Simulation summary

According to PET-OMAD-S (machine-learned potential), ordered Cd0.75Mg0.25Te [P-4m2, tetragonal] (remark: without LO-TO splitting) has a highest zone-center phonon frequency of 260 cm⁻¹.

At the PET-MAD-S 1.6 (machine-learned potential) level, Au6AgPd [Cmmm] (remark: without LO-TO splitting) shows a highest zone-center phonon frequency of 150 cm⁻¹.

According to PET-OMAD-S (machine-learned potential), Ru2CuAl [Pmmm, orthorhombic] (remark: without LO-TO splitting) has a highest zone-center phonon frequency of 329 cm⁻¹.

At the PET-OMAD-S (machine-learned potential) level, La4Mg3Ga [R-3m, rhombohedral] (under 2 GPa) (remark: without LO-TO splitting) shows a highest zone-center phonon frequency of 213 cm⁻¹.

According to PET-OMAD-S (machine-learned potential), BaCaSn2Te4 [P2/m] (remark: without LO-TO splitting) has a highest zone-center phonon frequency of 159 cm⁻¹.

According to SevenNet-0 (machine-learned potential), MnNiO2 [Cmmm, orthorhombic] (under 12 GPa) (remark: without LO-TO splitting) has a highest zone-center phonon frequency of 432 cm⁻¹.

According to GFN1-xTB (tight binding), hexagonal BN (remark: doubtful: the differences between the cells may be largely numerical noise or rounding; without LO-TO splitting) has a highest zone-center phonon frequency of 1254 cm⁻¹. Experimentally, it has a highest zone-centre phonon of 1365 cm⁻¹ (hexagonal layered (h-BN), powder, Raman spectroscopy).

At the PET-OMAD-S (machine-learned potential) level, ordered Ge0.25Si0.75O2 [Pmmm, orthorhombic] (remark: without LO-TO splitting) shows a highest zone-center phonon frequency of 902 cm⁻¹.

According to r2SCAN+rVV10, NbMo2Se2Te4 [P3m1, trigonal] (under 3 GPa) (remark: without LO-TO splitting) has a highest zone-center phonon frequency of 301 cm⁻¹.

According to DFT-r2SCAN, ordered Sc0.5In0.25Al0.25N [P3m1, trigonal] (under 12 GPa) (remark: without LO-TO splitting) has a highest zone-center phonon frequency of 791 cm⁻¹.

At the r2SCAN+D3(BJ) level, CaS2O6 [R3, rhombohedral] (remark: without LO-TO splitting) shows a highest zone-center phonon frequency of 1230 cm⁻¹.

According to AM05, Rb2LiAlF6 [P-3m1, trigonal] (remark: without LO-TO splitting) has a highest zone-center phonon frequency of 686 cm⁻¹.

At the PET-OMat-S (machine-learned potential) level, ordered Y2In0.5Al0.5 [P-6m2, hexagonal] (same cell size and shape as Sc4InAl) (remark: without LO-TO splitting) shows a highest zone-center phonon frequency of 304 cm⁻¹.

At the DFT-PBEsol level, CdSiBr6 [R-3, rhombohedral] (remark: without LO-TO splitting) shows a highest zone-center phonon frequency of 306 cm⁻¹.

At the DFT-PBEsol level, Sr4MgO5 [I4/mmm, tetragonal] (remark: without LO-TO splitting) shows a highest zone-center phonon frequency of 607 cm⁻¹.

At the MACE-MPA-0 (machine-learned potential) level, TiPt5P [P4/mmm] (remark: without LO-TO splitting) shows a highest zone-center phonon frequency of 314 cm⁻¹.

At the DFT-HSE06 level, LiC2O2 [C2/m, monoclinic] (remark: without LO-TO splitting) shows a highest zone-center phonon frequency of 1903 cm⁻¹.

At the DFT-PBEsol level, Au2AgCuIn2 [P-4m2, tetragonal] (remark: without LO-TO splitting) shows a highest zone-center phonon frequency of 166 cm⁻¹.

According to PET-MAD-S 1.6 (machine-learned potential), Hg6SSe4Te [P3m1] (remark: without LO-TO splitting) has a highest zone-center phonon frequency of 239 cm⁻¹.

At the SevenNet-l3i5 (machine-learned potential) level, MgPbSn4Se6 [P2/m, monoclinic] ([001]–[010] shear strain: +1.2%) (remark: without LO-TO splitting) shows a highest zone-center phonon frequency of 188 cm⁻¹.

According to DFT-HSE06, Mg5HgO6 [C2/m, monoclinic] (remark: without LO-TO splitting) has a highest zone-center phonon frequency of 593 cm⁻¹.

At the DFT-PBEsol level, InGa5As6 [P31m, trigonal] (remark: without LO-TO splitting) shows a highest zone-center phonon frequency of 267 cm⁻¹.

At the DFT-PBEsol level, K3Sc2AlSb3H3 [R3, rhombohedral] (remark: without LO-TO splitting) shows a highest zone-center phonon frequency of 1544 cm⁻¹.

At the DFT-HSE06 level, InAsO4 [I41/a, tetragonal] (remark: without LO-TO splitting) shows a highest zone-center phonon frequency of 834 cm⁻¹.

At the DFT-PBEsol level, ordered ZnGa1.5Al0.5O4 [R-3m, rhombohedral] ((0001) in-plane biaxial strain of -1.5%) (remark: without LO-TO splitting) shows a highest zone-center phonon frequency of 718 cm⁻¹.

According to DFT-HSE06, hexagonal MnCoGe [P63/mmc] (remark: without LO-TO splitting) has a highest zone-center phonon frequency of 269 cm⁻¹.

According to BEEF-vdW, PdSn2 [Pnnm, orthorhombic] (remark: without LO-TO splitting) has a highest zone-center phonon frequency of 168 cm⁻¹.

At the DFT-r2SCAN level, CsLiZnF6 [P312, trigonal] ([11-20]–[1-100] shear strain: +4.5%) (remark: without LO-TO splitting) shows a highest zone-center phonon frequency of 502 cm⁻¹.

According to DFT-HSE06, Fe2Pd4CuPt [Cmmm, orthorhombic] (remark: without LO-TO splitting) has a highest zone-center phonon frequency of 237 cm⁻¹.

According to MACE-MPA-0 (machine-learned potential), BaCuGe3 [I4mm] (remark: without LO-TO splitting) has a highest zone-center phonon frequency of 169 cm⁻¹.

According to MACE-MPA-0 (machine-learned potential), TiFe4Au [F-43m, cubic] (remark: without LO-TO splitting) has a highest zone-center phonon frequency of 229 cm⁻¹.

According to r2SCAN+D3(BJ), ReMo3Se8 [P-6m2] (remark: without LO-TO splitting) has a highest zone-center phonon frequency of 354 cm⁻¹.